Crystal	Symmetry	System	Functional	Result	experimental value
Na₂InScSeS₃	Pm	-	r²SCAN+SOC	ΔE_f -1.52 eV per atom	-
potassium metatantalate (KTaO₃)	Pm3̄m	initially P4mm	PBEsol	density 7.008 g/cm³; mean distance to the closest neighbouring atom 2.160 angstrom; unit-cell parameter a 3.990 angstrom; minimum distance from Ta to any other atom 1.995 angstrom	density = 7.013 g/cm³ (perovskite type, X-ray cell volume), a = 3.989 Å (cubic perovskite)
Ca₈CdPd₃	P422	-	r2SCAN	DOS within ~0.4 eV of E_F 0.667 states/eV per atom	-
AuPbAs	P3m1	on the lattice of AuSnAs	TM	DOS within ~0.2 eV of E_F 0.449 states/eV per atom; Fermi velocity averaged over the Fermi surface 9.954 10⁵ m/s	-
La₂Cu	I4/mcm	-	PBEsol	ΔE_f -0.04 eV per atom	-
W₂IrNi	P4/mmm	-	PBEsol	average volume per atom 13.9 A^3/atom	-
Be₃Mg₃S₅Te	P3m1	-	MACE-MPA-0 (machine-learned potential)	ΔE_f -1.03 eV per atom	-
Cu₂TaNbO₆	C2/m	-	r2SCAN	ΔE_f -2.21 eV per atom	-